* NpCo2 (Fd-3m), +0.75% biaxial strain in the (001) plane: PBEsol density 15.27 g/cm³, mean distance to the nearest neighbour 2.503 Å, shortest distance from Np to its first shell of neighbours 2.757 Å, longest distance from Np to its first shell of neighbours 2.927 Å, strain normal to the (001) plane -1.846 %
* BiSb3P4O4 (P1): rVV10 formation energy -0.76 eV per atom
* CuZrP2 (P4/nmm), under 1.5 GPa pressure: HSE06 density of states within about 0.2 eV of the Fermi level 0.259 states/eV per atom
* Ba2Ga7Sn (P-4m2): PBEsol density of states within about 0.2 eV of the Fermi level 0.281 states/eV per atom
* CaPb2S3 (P-3m1): OFR2 formation energy -1.19 eV per atom
* CaAl2Te4 (I422): PBEsol hole mass (harmonic mean over directions) 0.273 m_e, shear modulus (Hill average) 16.47 GPa, Young's modulus (Hill average) 41.96 GPa, elastic constant C11 39.11 GPa, elastic constant C12 26.57 GPa
* CrPt2Cd (P4/mmm): LDA volume 14.6 Å³ per atom
* FeCo2Ni9 (P4/mmm): LDA bulk modulus 254 GPa
* Sn3GeO8 (C222): HSE06 lattice constant a 5.534 Å, lattice constant b 9.915 Å, lattice constant c 5.547 Å, density 6.074 g/cm³, mean distance to the nearest neighbour 1.961 Å
* Nb5Se4 (I4/m): r2SCAN bulk modulus 121 GPa
* Mg2Sc6O (Fm-3m): PBEsol formation energy -0.69 eV per atom
* CsKWBr6 (F-43m): PBEsol volume 31.2 Å³ per atom
* Na2UF8 (I4/mmm), +1.2% biaxial strain parallel to (001): DD-r2SCANH calculated band gap 8.32 eV
* TlSbP2S6 (P21): PBEsol volume 23.5 Å³ per atom
* UFe2P2 (P4/nmm): PBEsol (remark: doubtful) density of states within about 0.2 eV of the Fermi level 0.980 states/eV per atom, spin polarisation near the Fermi level 39.73 %
* YGaGe (P63/mmc), at the lattice parameters of YSiGe: OFR2 (remark: doubtful) density of states within about 0.2 eV of the Fermi level 0.305 states/eV per atom
* chalcopyrite magnesium germanium arsenide, biaxially strained by +2.4% in the (100) plane, cell otherwise fixed: r2SCAN calculated band gap 0.92 eV
* Nb3Sb2 (R-3m), under 1 GPa pressure: LDA+SOC calculated band gap 0.00 eV
* Cd4HgS4Te (Imm2): Stillinger-Weber (force field) shear modulus (Hill average) 31.10 GPa, Young's modulus (Hill average) 79.21 GPa, Poisson's ratio (Hill average) 0.274, longitudinal speed of sound in a polycrystal 4.194 km/s, transverse speed of sound in a polycrystal 2.341 km/s, elastic Debye temperature 260.2 K
* YFeB (P4/nmm), +3% biaxial strain in the (001) plane, other dimensions held: LDA density of states within about 0.2 eV of the Fermi level 1.023 states/eV per atom, largest spin moment on one atom 0.000 μB, energy relative to the unstrained cell 13.90 meV/atom, mean in-plane stress, positive in tension 5.305 GPa
* AlN (Fm-3m), -3% uniaxial strain along [110]: HSE06 volume 8.0 Å³ per atom [expt.: unstrained AlN (P63mc): volume = 10.43 Å³/atom (diffraction)]
* germanium tetrafluoride (GeF4) (Fdd2): rev-vdW-DF2 calculated band gap 5.38 eV
* Cu3AsTe4 (Pmn21), +0.75% biaxial strain parallel to (001): HSE06 density of states within about 0.4 eV of the Fermi level 0.222 states/eV per atom
* MgMn2Hg2Te5 (Cm), at the lattice parameters of MgCd2Hg2Te5: PBEsol net magnetic moment 1.00 μB per atom
* Sr3WO6 (C2/m): WC (remark: doubtful: it includes the strain energy of another functional's geometry) formation energy -2.80 eV per atom
* AlB2-type MnB2 (P6/mmm): AM05 net magnetic moment 0.00 μB per atom [expt.: saturation moment per atom = 0.19 μB (per Mn atom, corrected for Mn3B4 impurity)]
* WCr2PtC (P4/mmm): WC (remark: doubtful: it includes the strain energy of another functional's geometry) formation energy -0.06 eV per atom
* NiSi2 (Fm-3m), +1.5% biaxial strain in the (001) plane: WC calculated band gap 0.00 eV
* Ta3MnIr4 (Cmmm): PET-OMat-S (machine-learned potential) volume 15.4 Å³ per atom
* CTi2 (P-3m1): HSE06 volume 13.1 Å³ per atom
* Sr2AuSb (Fm-3m): PBEsol Poisson's ratio (Hill average) 0.252, longitudinal speed of sound in a polycrystal 3.321 km/s, transverse speed of sound in a polycrystal 1.911 km/s, elastic Debye temperature 205.2 K
* HfCo2NiSi5 (P3m1), -1.6% uniaxial strain along [0001]: r2SCAN lattice constant a 3.866 Å, lattice constant c 9.541 Å, density 6.662 g/cm³, mean distance to the nearest neighbour 2.307 Å, shortest distance from Si to its first shell of neighbours 2.226 Å, longest distance from Si to its first shell of neighbours 2.837 Å